First-principles data

| compound | symmetry | case | observed | functional | result |
|---|---|---|---|---|---|
| La₄CuMn₃O₁₂ | P1̄, triclinic | - | - | DFT (r2SCAN) | crystallographic density D_x 6.86 g cm⁻³; formation energy with respect to competing phases -14 meV/atom; cohesive energy 6.04 eV atom⁻¹; DOS at E_F 0.12 per eV per atom |
| SrCaCdP₂ | Cmc2₁, orthorhombic | - | - | HSEsol | mean atomic volume 24.3 A^3/atom |
| Ba₂ClF₃ | P4/nmm, tetragonal | - | - | DFT (r2SCAN) | formation energy from the elements -3.91 eV atom⁻¹ |
| CeB₆ | Pm3̄m, cubic | no spin | CeB6 (Pm-3m): volume = 10.14 Å³/atom (298 K, diffraction) | DFT-PBE | mean atomic volume 9.9 A^3/atom |
| LaScSe₃ | Pnma, orthorhombic | - | - | r2SCANh | mean atomic volume 24.6 A^3/atom |
| SrMnGe | Amm2, orthorhombic | - | - | DFT (r2SCAN) | formation energy from the elements -0.49 eV atom⁻¹ |
| CsNaPb₃F₈ | Pm3̄m, cubic | - | - | DFT-PBE | crystallographic density D_x 6.26 g cm⁻³; formation energy with respect to competing phases 83 meV/atom; cohesive energy 3.93 eV atom⁻¹ |
| YCoO3 | Pnma | - | - | DFT (r2SCAN) | crystallographic density D_x 6.37 g cm⁻³; formation energy with respect to competing phases -10 meV/atom |
| VCrB₄ | P6/mmm, hexagonal | - | - | DFT (r2SCAN) | bulk modulus K 254 GPa |
| RaTiO₃ | R3m, rhombohedral | - | - | r2SCANh | calculated smallest direct gap 4.51 eV; crystallographic density D_x 7.75 g cm⁻³; formation energy with respect to competing phases -14 meV/atom |
| CrSeCl | P3m1, trigonal | transition: Curie | - | r2SCAN+rVV10 fit to orders, Monte Carlo | T_C (energy-mapping method) 231 K |
| CsRbCl₂ | R3̄m, rhombohedral | - | - | DFT (r2SCAN) | r2SCAN-calculated ε_inf 2.33 |
| Nb₄ReOs₃ | Im3̄m, cubic | - | - | DFT-PBE | formation energy from the elements -0.16 eV atom⁻¹ |
| Cu₄O₄F | C2/c, monoclinic | - | - | DFT (r2SCAN) | maximum atomic magnetic moment μ_max 0.52 Bohr magnetons; μ_0M_s 0.00 T; absolute DOS spin polarization at E_F 0.0 %; FM stabilisation energy against the most favourable competing order -34.5 meV per magnetic atom |
| K₂PdBr₂Cl₂ | C2, monoclinic | - | - | an optimally tuned hybrid with spin-orbit coupling | calculated energy band gap 4.99 eV |
| Cs₂Tl₅SbF₁₀ | Cm, monoclinic | - | - | r2SCAN+rVV10 | magnetic moment per atom 0.00 μB per atom |
| PdCl₂ | Cmcm, orthorhombic | - | PdCl2 (Pnnm): volume = 23.33 Å³/atom (diffraction) | r2SCAN+rVV10 | mean atomic volume 22.9 A^3/atom |
| Sr2CrOsO6 | R-3 | - | - | hybrid DFT (HSE06) | mean atomic volume 11.8 A^3/atom |
| RbTl₂ScF₆ | Fm3̄m, cubic | - | - | r2SCAN+rVV10 | formation energy from the elements -3.05 eV atom⁻¹ |
| KCdAs | P4/nmm, tetragonal | - | - | HSEsol | mean atomic volume 26.8 A^3/atom |
| NH₄FeS₂ | C2/m, monoclinic | transition: Néel | - | r2SCAN linear response, mean field | T_N^MFA (linear response) 2053 K |
| Li2Ba3Cd2S6 | P-3m1 | - | - | r2SCAN+rVV10 | mean atomic volume 26.0 A^3/atom |
| Hg2As3Cl | C2/c | - | - | r2SCAN+rVV10 | formation energy from the elements -0.28 eV atom⁻¹ |
| LiMg₂MnO₄ | C2/c, monoclinic | - | - | DFT-PBE | formation energy from the elements -2.20 eV atom⁻¹ |
| RbVF₆ | Fm3̄m, cubic | - | - | DFT-PBE | crystallographic density D_x 2.06 g cm⁻³; formation energy with respect to competing phases -167 meV/atom; cohesive energy 4.51 eV atom⁻¹ |
| LiMn₂VO₆ | R3, rhombohedral | - | - | r2SCAN+U | magnetic moment per atom 0.80 μB per atom |
| Mn₂CrGe₂N₅ | P2₁, monoclinic | - | - | r2SCAN+rVV10 | formation energy from the elements -0.43 eV atom⁻¹ |
| Na₂CaHfO₄ | C2/m, monoclinic | - | - | hybrid DFT (HSE06) | mean atomic volume 12.9 A^3/atom |
| perovskite KFeF₃ | - | - | - | DFT (r2SCAN) | calculated smallest direct gap 1.29 eV |
| LiBaCl₃ | R3̄c, rhombohedral | - | - | hybrid DFT (HSE06) | calculated energy band gap 6.23 eV |
| Sr2MgP2 | Pnma | - | - | DFT (r2SCAN) | formation energy from the elements -1.22 eV atom⁻¹ |
| ScMnBi₂ | P3̄m1, trigonal | - | - | r2SCAN with spin-orbit coupling in second variation | MAE per unit volume K from r2SCAN 2.13 MJ/m³; magnetocrystalline anisotropy energy per magnetic atom (r2SCAN) 1.380 meV; r2SCAN m_orb at the site with the largest local moment 0.059 Bohr magnetons |